Computed values

Crystal  Space group  System  Method  Result  expt.
WIr7  #225  -  PBEsol  density of states within about 0.2 eV of the Fermi level 0.703 states/eV per atom; shear modulus (Hill average) 243.7 GPa; Young's modulus (Hill average) 603.4 GPa; elastic constant C11 643.0 GPa; elastic constant C12 254.8 GPa; elastic constant C44 283.7 GPa  -
TaCo2B4  Immm  -  PBEsol  density of states within about 0.2 eV of the Fermi level 0.273 states/eV per atom; shear modulus (Hill average) 207.7 GPa; Young's modulus (Hill average) 511.3 GPa; Poisson's ratio (Hill average) 0.231; longitudinal speed of sound in a polycrystal 7.782 km/s; transverse speed of sound in a polycrystal 4.604 km/s  -
Sn2Si3C3  Pm  -  HSE06  density of states within about 0.2 eV of the Fermi level 0.158 states/eV per atom  -
TaMoInC  #187  -  r²SCAN+SOC  density of states within about 0.2 eV of the Fermi level 0.471 states/eV per atom  -
Y2AgAl7  #115  -  OFR2  density of states within about 0.2 eV of the Fermi level 0.364 states/eV per atom  -
PdCu4  #87  +1.5% strain applied along the [001] axis  r²SCAN+SOC  density of states within about 0.2 eV of the Fermi level 0.309 states/eV per atom; energy relative to the unstrained cell 0.677 meV/atom; uniaxial stress, positive in tension 1.206 GPa  -
Sc3RuAg2  #123  +2% strain along the [001] axis, no transverse cell relaxation  r2SCAN  density of states within about 0.2 eV of the Fermi level 0.642 states/eV per atom; energy relative to the unstrained cell 3.265 meV/atom; uniaxial stress, positive in tension 2.556 GPa  -
HfZrCGe  #187  -  HSE06  density of states within about 0.2 eV of the Fermi level 0.264 states/eV per atom  -
RhPb2  #140  -  r2SCAN  density of states within about 0.2 eV of the Fermi level 0.502 states/eV per atom  -
tetragonal Fe2B  -  at a pressure of 8 GPa  LAK  density of states within about 0.2 eV of the Fermi level 0.425 states/eV per atom; spin polarisation near the Fermi level -52.03 %; largest spin moment on one atom 2.518 μB  Fe2B (tetragonal CuAl2-type, I4/mcm) at ambient pressure: ordered moment 1.9 μB (for Fe)
TiV4W  #216  (001) biaxial strain, ε = -2%  HSEsol  density of states within about 0.2 eV of the Fermi level 1.039 states/eV per atom; energy relative to the unstrained cell 8.328 meV/atom; mean in-plane stress, positive in tension -5.991 GPa  -
Zr3Pd  #223  -  mBEEF  density of states within about 0.2 eV of the Fermi level 1.167 states/eV per atom  -